Compound & Symmetry & System & Theory & Remark & Result & experiment \\
\hline
arsenic monosulfide & C2/c & at a pressure of 3 GPa & HSE06+D3(BJ) & - & calculated E_g (direct) 1.836 eV; hole effective mass m_h* harmonically averaged over directions 0.578 m₀ & - \\
Hg3 Pb1 Te4 & R3m & - & HSEsol & - & calculated E_g (direct) 0.522 eV & - \\
Hg1 S2 Te3 Zn4 & R3m & (0001) in-plane biaxial strain of +1% & HSE06 & - & calculated E_g (direct) 0.348 eV & - \\
Hf2 In2 O7 & C2/m & - & LAK & - & calculated E_g (direct) 3.321 eV & - \\
ruthenium tetroxide & C2/c & -0.75% strain applied along the [100] axis & HSE06+D3(BJ) & - & calculated E_g (direct) 3.566 eV; median of the optical transition energies 6.308 eV & - \\
Cu3 Se2 Tl1 & C2/m & (001) in-plane biaxial strain of +1.5% & r²SCAN & - & calculated E_g (direct) 0.523 eV & - \\
Ag1 Ba1 Sb1 & P-6m2 & - & HSEsol & - & calculated E_g (direct) 0.851 eV & - \\
Ba1 Bi1 Hg1 Na1 & F-43m & (111)-plane biaxial strain: +1.5%, cell clamped out of plane & GW (G₀W₀@r2SCAN) & - & calculated E_g (direct) 1.208 eV & - \\
C3 N6 Y2 & C2/m & (001) in-plane biaxial strain of -1.2% & DD-r2SCANH & - & calculated E_g (direct) 4.443 eV & - \\
Hg3 Mg1 S4 & C2/m & - & HSE06 & - & calculated E_g (direct) 1.778 eV & - \\
Hf3 O10 Sr4 & I4/mmm & at a pressure of 10 GPa & HSE06 & - & calculated E_g (direct) 5.556 eV & - \\
Pb2 S1 Te2 Zn1 & I4/mmm & at a pressure of 4.5 GPa & HSE06 & doubtful & calculated E_g (direct) 1.565 eV & - \\
Ag1 F6 Na2 Tl1 & R3 & at a pressure of 2.5 GPa & HSE06 & - & calculated E_g (direct) 2.892 eV & - \\
C5H10N2O6 & P21 & at a pressure of 2 GPa & M06-2X & - & calculated E_g (direct) 9.615 eV & - \\
Cd1 Cu2 Ge1 S2 Te2 & Fmm2 & +1.5% strain applied along the [001] axis & r²SCAN & - & calculated E_g (direct) 0.192 eV & - \\
As1 Ga5 N2 P2 & Imm2 & - & MN15-L & - & calculated E_g (direct) 1.071 eV & - \\
Ge1 S7 Sb4 & P-3m1 & - & HSE06 & - & calculated E_g (direct) 0.778 eV; hole effective mass m_h* harmonically averaged over directions 0.498 m₀ & - \\
C7H4NiO2S7 & C2/c & - & DSH & - & calculated E_g (direct) 1.192 eV & - \\
Al5 Ga2 P7 & R3m & +2% strain applied along the [11-20] axis & PBEsol & - & calculated E_g (direct) 1.773 eV & - \\
Mg1 Mo5 Se8 & F-43m & - & PBEsol & doubtful: the gap is so narrow that the bands may be crossed or inverted & calculated E_g (direct) 0.108 eV & - \\
Mo1 O6 W1 & - & 2D slab & LDA & - & calculated E_g (direct) 2.219 eV & - \\
indium monosulfide & Pnnm & +3% strain applied along the [100] axis & PBEsol & doubtful: it relaxed to a cell whose proportions differ from the given one's by over 8% & calculated E_g (direct) 1.569 eV & unstrained InS (Pnnm): smallest direct gap = 2.44 eV (single crystal, 300 K, optical measurements) \\
Cl4 H2 Si2 & P21/c & at a pressure of 4 GPa & HSE06 & - & calculated E_g (direct) 5.616 eV & - \\
Cd1 Se1 Te2 Zn2 & P3m1 & uniaxial [11-20] strain of +1.5%, laterally clamped & HSE06 & - & calculated E_g (direct) 0.991 eV; elastic strain energy 0.823 meV per atom; tension-positive uniaxial stress 1.091 GPa & - \\
Au1 C3 Cl1 F5 N1 & P21/m & - & LDA & - & calculated E_g (direct) 3.199 eV & - \\
2H-silicon carbide & - & wurtzite input cell & RS-DDH & - & calculated E_g (direct) 5.136 eV & SiC (3C, F-43m): smallest direct gap = 5.8 eV (X5v-X1c critical point transition, assigned with band calculation, reflectivity) \\
Ba1 Se4 Sr1 Tl4 & P2/m & at the lattice parameters of BaSrTl4S4 & HSE06 & - & calculated E_g (direct) 1.789 eV; hole effective mass m_h* harmonically averaged over directions 0.270 m₀ & - \\
SrPbMo2O8 & I-4 & +1.6% uniaxial strain along [001], other dimensions held & r²SCAN & - & calculated E_g (direct) 3.719 eV & - \\
Al1 Cu1 Ga4 Te8 & P-42m & uniaxial [001] strain of +3%, laterally clamped & r²SCAN & - & calculated E_g (direct) 0.579 eV & - \\
Pd1 S1 Si1 & Pca21 & - & GW (G₀W₀@r2SCAN) & - & calculated E_g (direct) 1.492 eV & - \\
ZrTeS4 & P2/m & - & vdW-DF-cx & - & calculated E_g (direct) 0.943 eV & - \\
CH7N7O4 & Pc & (001) in-plane biaxial strain of +0.75% & HSE06+D3 & - & calculated E_g (direct) 3.969 eV; elastic strain energy -0.047 meV per atom; average in-plane normal stress (+ tensile, − compressive) 0.067 GPa & - \\